Task: estimate the DFT-PBE result for Ga3NAs2 in P3m1.
Answer: elastic constant C33 162.0 GPa, elastic constant C44 37.43 GPa, Poisson's ratio (Hill average) 0.296, Vickers hardness (empirical estimate) 5.196 GPa, longitudinal speed of sound in a polycrystal 4.753 km/s and transverse speed of sound in a polycrystal 2.558 km/s

Task: estimate the DFT-HSE06 result for Cs2Ge2Cl3Br3 in P-4m2 (0.5 GPa).
Answer: calculated smallest direct gap 1.281 eV

Task: estimate the rSCAN result for HfSn2SiO8 in Pmmm (+1% biaxial strain in the (001) plane).
Answer: calculated band gap 2.1 eV

Task: estimate the Stillinger-Weber (force field) result for Zn5SSe4 in R3m (-0.5% biaxial strain parallel to (0001)).
Answer: volume 22 Å³ per atom

Task: estimate the MACE-MPA-0+D3(BJ) (machine-learned potential) result for Sr2HfZrO6 in P4/m.
Answer: shear modulus (Hill average) 95.34 GPa, Young's modulus (Hill average) 237.1 GPa, elastic constant C11 243.6 GPa, elastic constant C12 89.63 GPa, elastic constant C13 95.88 GPa and elastic constant C33 357.4 GPa

Q: What does DFT-PBE give for γ-Sn3N4 (3 GPa)?
A: The volume is 13 Å³ per atom.

Task: estimate the PBE0 result for CdV2P4O14 in P-1.
Answer: largest spin moment on one atom 1.881 μB

Q: What does PET-OMat-S (machine-learned potential) give for Mg2ZnSe2Te in Immm?
A: The bulk modulus is 55 GPa.

Q: What does rev-vdW-DF2 give for Mo4SeTe7 in P3m1 (-1% uniaxial strain along [1-100])?
A: The hole mass (harmonic mean over directions) is 1.585 m_e, the energy relative to the unstrained cell is 1.008 meV/atom and the uniaxial stress, positive in tension is -1.216 GPa.

Task: estimate the PBEsol+D3(BJ) result for a 2D sheet of In2Sb2STe5 (remark: doubtful).
Answer: work function 5.1 eV

Task: estimate the DFT-PBEsol result for a sheet of GeTe.
Answer: hole mass (harmonic mean over directions) 0.070 m_e and mean in-plane Young's modulus of the sheet 51.44 N/m

Task: estimate the DFT-r2SCAN result for CaAgGe in P-62m (+1% biaxial strain in the (0001) plane).
Answer: strain normal to the (0001) plane -0.836 %

Q: What does DFT-PBE give for MnZnOS in P3m1 (uniaxially strained by -2.25% along [0001]) (remark: without LO-TO splitting)?
A: The highest zone-center phonon is 439 cm⁻¹.

Task: estimate the PBE+D3(BJ) result for As2P5I3 in Cm.
Answer: lattice constant a 14.80 Å, lattice constant b 3.418 Å, lattice constant c 11.01 Å, density 4.383 g/cm³, mean distance to the nearest neighbour 2.491 Å and β of the conventional cell 111.1 °

Task: estimate the DFT-PBE result for HfTiTaN3 in P3m1.
Answer: density of states within about 0.2 eV of the Fermi level 0.366 states/eV per atom

Q: What does DFT-r2SCAN give for MgZnO2 in P-4m2?
A: The volume is 12 Å³ per atom.

Task: estimate the PET-OMAD-S (machine-learned potential) result for BaIn2 in P4/nmm (-4.5% uniaxial strain along [110], other dimensions held).
Answer: energy relative to the unstrained cell 12.38 meV/atom and uniaxial stress, positive in tension -2.872 GPa

Q: What does PW91 give for CdZnSe2 in R3m (+4.5% biaxial strain in the (0001) plane)?
A: The energy relative to the unstrained cell is 27.95 meV/atom and the mean in-plane stress, positive in tension is 3.530 GPa.

Task: estimate the DFT-PBEsol result for Na3AgH4O4 in Cm (-1.5% uniaxial strain along [010]).
Answer: longest distance from Ag to its first shell of neighbours 2.609 Å

Q: What does rigid-ion Morse (force field) give for MgCo2O3 in Imm2 (remark: not the ground state)?
A: The lowest optical phonon at the zone centre (negative if imaginary) is 129.5 cm⁻¹.

Q: What does PET-MAD-S 1.6 (machine-learned potential) give for GaAlSb2 in P3m1?
A: The bulk modulus is 51 GPa.

Q: What does DFT-r2SCAN give for RuNbO4 in Cmmm?
A: The formation energy is -2.0 eV per atom.

Q: What does SevenNet-0 (machine-learned potential) give for a 2D sheet of Mo2SSe3 (uniaxial Δa/a_0 = +2%, with a the shortest lattice vector)?
A: The energy relative to the unstrained cell is 2.578 meV/atom and the uniaxial stress, positive in tension is 1.320 N/m.

Task: estimate the DFT-r2SCAN result for ScP2S4I in P4/mmm (4.5 GPa).
Answer: volume 23 Å³ per atom

Task: estimate the DFT-PBEsol result for LiSbHf2O6 in I-42m (8 GPa).
Answer: change in volume -4.376 %

Task: estimate the DFT-PBE result for As2FeAlO6 in R3m (remark: doubtful).
Answer: hole mass (harmonic mean over directions) 3.044 m_e

As measured, YAlO3 (Pnma) has a = 5.32 Å (powder XRD, on the paper's own axes). As measured, YAlO3 (orthorhombic, Pnma) has a density of 5.35 g/cm³ (single crystal, undoped).
Task: estimate the DFT-PBEsol result for YAlO3 perovskite (uniaxially strained by +1% along [001]).
Answer: lattice constant a 5.313 Å, lattice constant b 7.343 Å, lattice constant c 5.214 Å, density 5.351 g/cm³, mean distance to the nearest neighbour 1.973 Å and shortest distance from Y to its first shell of neighbours 2.248 Å

Task: estimate the B3LYP result for ScLuO3 in P3m1.
Answer: calculated smallest direct gap 6.242 eV

Task: estimate the rigid-ion Morse (force field) result for Mg2SnSiO6 in R3.
Answer: shear modulus (Hill average) 74.29 GPa, Young's modulus (Hill average) 193.5 GPa, elastic constant C11 328.5 GPa, elastic constant C12 140.4 GPa, elastic constant C13 76.68 GPa and elastic constant C33 252.6 GPa

Experimentally, BaSrTi2O6 (alloy, Pm-3m) has a smallest direct gap of 3.96 eV (film, optical transmittance).
Q: What does optB86b-vdW give for BaSrTi2O6 in Cm (sheared by +1.5% between the [100] and [010] axes)?
A: The calculated smallest direct gap is 2.276 eV.

Q: What does DFT-PBEsol give for beta-Si3N4 in P63/m (+0.5% biaxial strain in the (0001) plane)?
A: The hole mass (harmonic mean over directions) is 1.030 m_e, the energy relative to the unstrained cell is 0.835 meV/atom and the mean in-plane stress, positive in tension is 2.734 GPa.

Task: estimate the DFT (LDA) result for AsSb3SeTe5 in Cm.
Answer: volume 29 Å³ per atom